Computed values

| compound | space group | system | functional | remark | result | lab value |
|---|---|---|---|---|---|---|
| Fe5Si | P-3m1 | - | r²SCAN | - | shear elastic modulus 50 GPa; E-modulus 138 GPa | - |
| Rh8Sc24CO7 | P2/m | NSP calculation | r²SCAN | - | density 5.21 g/cm3; cohesive energy (E_coh) 5.76 eV atom⁻¹; electronic density of states at the Fermi level N(E_F) 0.667 per eV per atom | - |
| Ag8Hg3Ge4OsTe8S8 | C2 | - | r2SCAN+rVV10 | - | magnetization M 0.00 μB per atom | - |
| Ta2MgSr3O9 | P-3m1 | - | r²SCAN | - | magnetization M 0.00 μB per atom | - |
| InGeSe3 | P-31m | - | an optimally tuned hybrid (PBE-based, with a spin-orbit correction) | - | theoretical band gap indirectness (E_dir − E_g) from the optimally tuned hybrid 0.41 eV | - |
| Ga6Ca5O14 | Cmc2_1 | (011) slab | r²SCAN | - | surface energy σ 1.24 J/m² | - |
| MoOF3 | Cmcm | - | HSE06+D3 | the magnetic order is undecided | largest atom-resolved magnetic moment 0.46 Bohr magnetons; μ_0M 0.00 T | - |
| Pd3Ba5 | C2/m | - | r²SCAN | - | enthalpy of formation -0.44 eV atom⁻¹ | - |
| In3Pt2Sc3 | P-62m | - | r²SCAN | - | volume 20.2 Å^3/atom | - |
| Co5Si2B | I4/mcm | (001) slab | the study of adsorption in HSE06 (starting from r2SCAN's structures) | - | energy of hydrogen adsorption with the Heyd–Scuseria–Ernzerhof (HSE06) functional -0.35 eV; CO adsorption energy (HSE06) -1.41 eV; HSE06 adsorption energy of H relative to that of CO 1.06 eV | - |
| MgHfO3 | R3c | - | r2SCAN's harmonic phonons, and in part a learned potential's expansion of a structure that it relaxed and DFT didn't | - | band gap shift due to zero-point motion, with phonons from r2SCAN -666 meV; ΔE_g(300 K) vs. the clamped-nuclei gap (r²SCAN phonons) -831 meV; rate of band-gap change with temperature around 300 K, using r2SCAN lattice dynamics -1.046 meV/K | - |
| SnCdF6 | R-3 | (01-12) slab | r2SCAN+rVV10 | - | depth of the conduction band minimum below the vacuum level in semilocal DFT 5.73 eV; ionization potential (semilocal DFT) 10.55 eV | - |
| arsenopyrite-type RuSbTe | P21/c | neutral Te vacancy | r2SCAN+rVV10 | - | total magnetic moment difference (cell with one vacancy minus perfect cell) 0.00 Bohr magnetons | - |
| CaAl2O4 | P21/m | - | r²SCAN | - | volume 10.3 Å^3/atom | CaAl2O4 (P21/c): volume = 12.73 Å³/atom (diffraction) |
| Mg5TeS4 | I4/mmm | - | r²SCAN | - | B_0 68 GPa | - |
| Pt3Ba2 | Cmce | - | r²SCAN | - | volume 25.2 Å^3/atom | - |
| Ta5N6 | P6_3/mcm | isolated Ag solute atom | r²SCAN | - | solution energy of Ag relative to its pure element 1.87 eV; ΔH_sol(Ag) at saturation 1.87 eV; volume change per Ag solute atom 4.1 Å^3 | - |
| In2SiI8 | C2/m | - | HSE06 | - | theoretical minimum direct band gap 2.24 eV | - |
| Hf3SiC | Cmcm | (010) slab | r²SCAN | - | surface energy σ 2.25 J/m² | - |
| SrHfN2 | P4/nmm | - | r²SCAN | - | theoretical E_gap 1.97 eV | - |
| SnCd2GeAs4 | I-4 | - | r2SCAN+rVV10 | - | {001} Wulff area fraction 0.2 % | - |
| Ga7Cu8SbO16 | P1 | (010) slab | r²SCAN | perhaps lowered by a distortion | surface energy σ 0.71 J/m² | - |
| CaGe | Cmcm | - | r²SCAN | - | magnetization M 0.00 μB per atom | - |
| WO3 | P2_1/c | Fe_i defect | the study of a defect (r2SCAN, against HSE06's band edges) | - | defect formation energy at mid-gap under the most favorable growth conditions -2.50 eV; interstitial E_f at E_F = E_g/2 (elemental chemical potential) -3.27 eV | - |